B3LYP gives rock salt RbCl (geometry from r2SCAN plus rVV10 nonlocal correlation) a calculated least direct gap of 6.62 eV. In experiments on it, the band gap is 8.2 eV (NaCl type).
LC-ωPBE gives Ga4Pb4GeS12 in P-421c, no. 114 (r2SCAN-optimized structure) a calculated least direct gap of 7.83 eV. Experiment gives it a band gap of 2.35 eV (tetragonal, approximate).
r²SCANh gives IrSb3 in Im-3 a calculated least direct gap of 0.80 eV.
B3LYP gives Tl2Ba2CaCu2O8 in I4/mmm a calculated least direct gap of 1.98 eV.
r²SCANh gives BiAgP2S6 in P-1, no. 2 (geometry from r2SCAN plus rVV10 nonlocal correlation) a calculated least direct gap of 2.15 eV. Experimentally, it has a band gap of 1.7 eV (powder, 295 K, diffuse reflectance).
r2SCAN gives ZnTmCsTe3 in Cmcm, no. 63 (remark: 4f levels left out) a calculated least direct gap of 1.77 eV.
HSE06+D3 gives hexagonal La2O2S in P-3m1, no. 164 a calculated least direct gap of 4.51 eV.
LC-ωPBE predicts that Nb2K3AsSe11 in Cc, no. 9 (geometry from r2SCAN plus rVV10 nonlocal correlation) has a calculated least direct gap of 6.58 eV.
B3LYP gives CdEuGeSe4 in Ama2, no. 40 (geometry from r2SCAN plus rVV10 nonlocal correlation) a calculated least direct gap of 1.71 eV. In experiments on it, the band gap is 2.25 eV (orthorhombic).
evGW0 predicts that Mg3Al2Si3O12 in Ia-3d (on the r2SCAN structure) has a calculated least direct gap of 9.03 eV. In experiments on Mg3Al2Si3O12 (Ia-3d), the band gap is 8.7 eV (pyrope, 300 K, normal-incidence specular reflectance).
LDA gives CsSbSe2 in P21/c, no. 14 a calculated least direct gap of 1.44 eV.
AM05 gives In6S7 in P21/m a calculated least direct gap of 0.16 eV. When it is measured, the band gap is 0.93 eV (optical band-edge spectroscopy).
r2SCAN predicts that Al3SrLiN4 in P-1, no. 2 has a calculated least direct gap of 3.65 eV.
HSE06 predicts that titanite-type CaSi2O5 in C2/c has a calculated least direct gap of 7.18 eV.
optB86b-vdW gives γ-Si3N4 a calculated least direct gap of 3.42 eV. In the lab, it shows a band gap of 4.8 eV (cubic spinel, powder, soft X-ray absorption and emission spectroscopy).
QSGW with the vertex predicts that rock salt CaTe in Fm-3m, no. 225 (geometry from r2SCAN plus rVV10 nonlocal correlation) has a calculated least direct gap of 4.07 eV.
HLE17 gives FeOCl in Pmmn, no. 59 (cell and atomic positions from r²SCAN+U+rVV10) a calculated least direct gap of 1.49 eV.
PBE0 gives YCsTe3O8 in R-3, no. 148 a calculated least direct gap of 5.52 eV.
vdW-DF3-opt2 predicts that Bi2Mg2Ca in P-3m1, no. 164 has a calculated least direct gap of 0.55 eV.
HSE06 gives Cu2PbO2 in C2/c, no. 15 a calculated least direct gap of 1.91 eV. Experiment gives Cu2PbO2 (C2/c) a band gap of 1.7 eV (powder, optical measurement).
vdW-DF3-opt2 gives RuSe2 in Pa-3, no. 205 a calculated least direct gap of 0.53 eV.
revPBE+D3 gives AlCl3 in C2/m, no. 12 a calculated least direct gap of 5.25 eV.
HSEsol predicts that grossite Al4CaO7 has a calculated least direct gap of 5.86 eV.
RPBE gives PbB4O7 in Pmn21, no. 31 a calculated least direct gap of 4.85 eV.
G0W0@PBE gives YAG (Al5Y3O12) in Ia-3d, no. 230 (r2SCAN-optimized structure) a calculated least direct gap of 7.16 eV. Measurements on Al5Y3O12 (Ia-3d) find a band gap of 8.0 eV.
LAK gives ThOS in P4/nmm, no. 129 a calculated least direct gap of 1.93 eV. In the lab, ThOS (P4/nmm) shows an optical gap of 2.22 eV (at an unstated temperature, by optical absorption, on a single crystal).
PBE0 gives NaGe3P3 in Pmc21, no. 26 a calculated least direct gap of 2.74 eV.
r²SCAN0 gives ZrCuCsS3 in Cmcm, no. 63 (r2SCAN-optimized structure) a calculated least direct gap of 2.39 eV. Experimentally, it has a band gap of 1.42 eV (diffuse reflectance).
LC-ωPBE predicts that Bi2O2Se in I4/mmm, no. 139 (r2SCAN-optimized structure) has a calculated least direct gap of 6.49 eV.
rev-vdW-DF2 predicts that Sn2P2Se6 in P21/c, no. 14 has a calculated least direct gap of 1.29 eV. As measured, Sn2P2Se6 (P21/c) has a band gap of 1.73 eV (single crystal).
HSE06, corrected for spin-orbit coupling predicts that Bi2Ba3TeO9 in P-3c1, no. 165 has a calculated least direct gap of 2.39 eV.
HISS gives rock salt KBr in Fm-3m, no. 225 (geometry from r2SCAN plus rVV10 nonlocal correlation) a calculated least direct gap of 6.22 eV. In the lab, KBr (Fm-3m) shows a band gap of 7.4 eV.